PET-OMat-S (machine-learned potential) run on potassium sodium zinc arsenide KNaZn₂As₂ (P3̄m1) finished: lowest optical phonon at the zone centre (negative if imaginary) = 44.45 cm⁻¹
r2SCAN run on NbPS (Immm) finished: density of states within about 0.2 eV of the Fermi level = 0.514 states/eV per atom
LDA run on intermetallic Co₂Sn₃Pb (Fmm2) finished: density of states within about 0.2 eV of the Fermi level = 0.527 states/eV per atom
DD-RSH-CAM run on titanium tungsten oxide TiW₂O₈ (C2/m), on the lattice of ZrW2O8 finished: calculated band gap = 5.0 eV
PET-OMat-S (machine-learned potential) run on barium phosphide Ba₂P (Fm3̄m) finished: shear modulus (Hill average) = 13.73 GPa, Young's modulus (Hill average) = 35.49 GPa, elastic constant C11 = 65.27 GPa, elastic constant C12 = 10.07 GPa, elastic constant C44 = 8.26 GPa, Poisson's ratio (Hill average) = 0.292
HSE06 run on ordered RbCl₀.₂₅Br₀.₇₅ (Pm3̄m) finished: calculated smallest direct gap = 5.545 eV, hole mass (harmonic mean over directions) = 1.561 m_e, shear modulus (Hill average) = 7.00 GPa, Young's modulus (Hill average) = 17.84 GPa, elastic constant C11 = 30.38 GPa, elastic constant C12 = 4.60 GPa
SOGGA run on Rh3AuZn2 (P4/mmm) finished: calculated band gap = 0.0 eV
r2SCAN run on rhombohedral tricalcium silicate (R3m) finished: volume = 14 Å³ per atom [experimental value: volume = 13.10 Å³/atom (diffraction)]
r2SCAN run on intermetallic MnFe₂Ni (I4/mmm) (remark: doubtful: it relaxed to a cell whose proportions differ from the given one's by over 8%; without LO-TO splitting) finished: highest zone-center phonon frequency = 303 cm⁻¹
r2SCAN run on indium hafnium oxide In₄HfO₈ (C2/m) (remark: doubtful: two programs disagree under PBEsol) finished: lattice constant a = 13.42 Å, lattice constant c = 10.35 Å
WC run on intermetallic HfScZn₂ (Fm3̄m), on the lattice of HfTiZn2 (remark: without LO-TO splitting) finished: highest zone-center phonon frequency = 264 cm⁻¹
HISS run on BiIn₂Ni₄Ti₄Sb (I4̄) (remark: doubtful) finished: mean electron effective mass = 0.48 electron masses
PBEsol run on intermetallic PtRhCu₂ (Fm3̄m) finished: density = 13.71 g/cm³, mean distance to the nearest neighbour = 2.557 Å, lattice constant a = 5.906 Å, mean distance from the Rh site to its 8 nearest neighbours = 2.557 Å
PET-OMat-S (machine-learned potential) run on ZrNi2Cd3 (P6/mmm) finished: bulk modulus = 106 GPa
r2SCAN run on SnSc₂SeS₃ (Cm) finished: mean electron effective mass = 0.45 electron masses
PET-OMat-S (machine-learned potential) run on NaAsS₂ (Cc) finished: formation energy = -0.6 eV per atom